| Crystal | Symmetry | System | measured | Theory | Remark | Result |
|---|---|---|---|---|---|---|
| Sr₄Hf₃O₁₀ | I4/mmm | - | - | SevenNet-0 (machine-learned potential) | - | modulus of rigidity (Hill average) 80.68 GPa; polycrystalline Young's modulus (Hill) 204.2 GPa; elastic stiffness coefficient c11 298.0 GPa; elastic stiffness coefficient c12 66.31 GPa; elastic stiffness coefficient c13 78.66 GPa; elastic stiffness coefficient c33 263.0 GPa |
| NaLaZr₂O₆ | Imm2 | (001) plane strained biaxially by +2.4% | - | SevenNet-0 (machine-learned potential) | - | average volume per atom 14.3 Å³/atom |
| AlNbCo6 | P4/mmm | - | - | PET-OMat-S (machine-learned potential) | - | formation energy from the elements -0.17 eV per atom |
| CaFCl | P63/mmc | -1% biaxial strain in the (11-20) plane | unstrained CaFCl (P4/nmm): volume = 17.23 Å³/atom (diffraction) | PBE | - | average volume per atom 18.5 Å³/atom |
| Heusler FeCo₂Si | - | (001) plane strained biaxially by -0.5% | unstrained FeCo2Si (Fm-3m): saturation moment per atom = 1.45 μB (polycrystal, 4.2 K, SQUID magnetometry) | PBEsol | - | net magnetic moment μ 1.31 μB/atom |
| W₂SSe₃ | C2/m | applied [010]–[100] shear of +4.5% | - | rev-vdW-DF2 | - | orientationally averaged effective hole mass (harmonic average) 0.882 m0; strain energy 2.262 meV atom⁻¹; shear stress τ 0.758 GPa |
| BiTe | P3̄m1 | +2.4% (0001) biaxial strain, out-of-plane dimension fixed | - | GFN1-xTB (tight binding) | - | strain energy 14.83 meV atom⁻¹; ⟨σ∥⟩ (tension positive) 2.892 GPa |
| Hf₂ZrTi₂N₅ | Imm2 | - | - | PBE | - | average volume per atom 11.1 Å³/atom |
| Sc₂InGaO₆ | R3 | R3-ordered, unlike-pair fraction 62% | - | PW91 | doubtful: it includes the strain energy of another functional's geometry | formation energy from the elements -2.62 eV per atom |
| Rb₄PBr | P6̄m2 | - | - | PET-MAD-S 1.6 (machine-learned potential) | - | formation energy from the elements -0.84 eV per atom |
| SiGe | Cm | (001) plane strained biaxially by +2% | - | GFN1-xTB (tight binding) | doubtful: the gap is so narrow that the bands may be inverted | orientationally averaged effective hole mass (harmonic average) 0.186 m0 |
| PbSnO3 | P4mm | - | PbSnO3 (Fd-3m): band gap = 2.8 eV (powder, UV-vis diffuse reflectance) | GW (G₀W₀@PBE) | - | computed bandgap energy 2.58 eV |
| A15 V₃Ge | - | - | volume = 13.61 Å³/atom (diffraction) | r2SCAN | - | average volume per atom 13.3 Å³/atom |
| Ge₃Si₇ | R3m | - | - | Tersoff (force field) | - | bulk modulus K 91 GPa |
| HfNiSi₂ | Pmma | at 6 GPa | - | PBE | - | average volume per atom 14.6 Å³/atom |
| Co₃Ni₂Si₁₀ | C2/m | uniaxial strain ∥ [001]: -2% | - | GFN1-xTB (tight binding) | - | strain energy 2.603 meV atom⁻¹; σ (uniaxial, tension positive) -2.939 GPa |
| CaLaTi₂O₆ | Fm3̄m | at 6 GPa | - | PBE | - | average volume per atom 11.7 Å³/atom |
| SrPbPI | - | free-standing 2D crystal | - | PBEsol+D3 | without LO-TO splitting | highest phonon wavenumber at q = 0 (without LO–TO splitting) 274 cm⁻¹ |
| SnPb₄Ge₅ | I4̄ | - | - | PBEsol | - | formation energy from the elements 0.24 eV per atom |
| GaAlNP | P3m1 | - | - | PBEsol | without LO-TO splitting | highest phonon wavenumber at q = 0 (without LO–TO splitting) 543 cm⁻¹ |
| Mo2GeSi3 | Amm2 | +1.6% uniaxial strain along [100] | - | r2SCAN | - | lattice constant a 4.645 angstrom; cell length b 4.568 angstrom; lattice constant c 7.894 angstrom; calculated density 6.916 g/cm3; average nearest-neighbour interatomic distance 2.595 angstrom; smallest first-neighbour distance of molybdenum 2.603 angstrom |
| MgCd₂ZnO₄ | Pm | - | - | HSE06@PBE | - | computed bandgap energy 2.04 eV |
| Al₂PAs | R3m | - | - | PBEsol | - | orientationally averaged effective hole mass (harmonic average) 0.270 m0 |
| CuAl₃ | R3̄m | (112̄0) plane strained biaxially by +1.5% | - | PBEsol | - | D(E) averaged from about 0.2 eV below to about 0.2 eV above EF 0.358 states/eV per atom; mean magnitude of the group velocity on the Fermi surface 10.24 10⁵ m/s; strain energy 2.586 meV atom⁻¹; ⟨σ∥⟩ (tension positive) 2.404 GPa |
| RuCo₅ | P2/m | uniaxial strain ∥ [010]: -0.5% | - | PBE | - | average volume per atom 11.4 Å³/atom |
| ZrO₂ | P4₂/nmc | - | a = 3.64, c = 5.27 Å (tetragonal) | PBE | doubtful | lattice constant c 5.280 angstrom |
| GeSiO₄ | I4̄ | (001) plane strained biaxially by +0.75% | - | r2SCAN | - | strain energy -0.064 meV atom⁻¹; ⟨σ∥⟩ (tension positive) 0.299 GPa |
| marcasite-type RuAs₂ | - | (001) plane strained biaxially by +3% | unstrained RuAs2 (Pnnm): band gap = 0.8 eV (powder, 300 K, optical reflectance) | WC | - | computed bandgap energy 0.47 eV |
| In₂Al₂S₅O | C2 | uniaxial strain ∥ [100]: +2% | - | PBE | - | computed bandgap energy 0.77 eV |
| CdZn₆Se₃Te₄ | R3m | (0001) plane strained biaxially by +3% | - | r2SCAN | - | lattice constant a 4.355 angstrom; lattice constant c 71.56 angstrom; calculated density 5.306 g/cm3; average nearest-neighbour interatomic distance 2.568 angstrom; smallest first-neighbour distance of tellurium 2.632 angstrom; maximum first-shell bond length around tellurium 2.807 angstrom |
| Rb₃CsCl₃I | Pm3̄m | uniaxial [110] strain of +2%, laterally clamped | - | PBE | - | average nearest-neighbour interatomic distance 3.520 angstrom; smallest first-neighbour distance of chlorine 3.520 angstrom; maximum first-shell bond length around chlorine 3.555 angstrom |
| Ti₂N₂IBr | Pmm2 | - | - | PBE+D3(BJ) | - | bulk modulus K 47 GPa |